Calculations on the Na2Cu2ZrS4 (010) surface (space group C2/m, #12) (7.4-Å-thick slab) with PBEsol+U (remark: doubtful: it includes the strain energy of another functional's geometry) yield a surface energy of 0.68 J/m2.
Calculations on the K2MnGeF6 (10-10) surface (space group R-3, #148) (3.5-Å-thick slab) with PBEsol+DMFT yield a largest lasting moment of a d shell in the paramagnet of 4.874 μB and a largest instantaneous moment of a d shell of 4.887 μB.
With r2SCAN, we obtain for the CoNbGe2 (100) surface (space group P4/nmm, #129) (3.7-Å-thick slab) a mean distance to the nearest neighbour of 2.422 Å, a distance between the film's outermost nuclei of 3.433 Å and a shortest distance between two atoms of 2.342 Å.
With r2SCAN, we obtain for Sc3InGa2N6 (space group Pm, #6) a lattice constant a of 4.499 Å, a lattice constant b of 4.482 Å and a lattice constant c of 6.934 Å.
Calculations on CoNiAs (space group F-43m, #216) with PET-OMat-S (machine-learned potential) (remark: without LO-TO splitting) yield a top optical phonon of 274 cm-1.
With MS-PBEl, we obtain for the CeCu2Si2 (100) surface (space group I4/mmm, #139) (6.0-Å-thick slab) a theoretical band gap of 0.00 eV. Measurements on bulk CeCu2Si2 (I4/mmm) find a band gap of 0 eV (a metal, no gap).
Calculations on P substituting for O in AgBO2 (space group I-42d) (1 in 16) with PBEsol yield a substitution energy of 3.09 eV.
With r2SCAN+SOC, we obtain for Y8AsP3Te4 (space group R-3m, #166) a density of states within about 0.4 eV of the Fermi level of 0.347 states/eV per atom.
Calculations on Si-site Sb (site 5 of 5) in GeSi11 (space group P31m, #157) (substitution level 1/66) with HSE06 yield a substitution energy of 1.16 eV.
With optPBE-vdW, we obtain for the Ga2AlBAs4 (010) surface (space group Cm, #8) (3.8-Å-thick slab) an electron affinity of 3.95 eV.
Calculations on Y3LuS4Te2 (space group C2, #5) with r2SCAN yield an energy of formation of -2.16 eV/atom.
Calculations on neutral interstitial Pb in shandite-type Pd3Pb2Se2 (28-site supercell) with HSE06 yield a density of states within about 0.4 eV of the Fermi level of 0.194 states/eV per atom.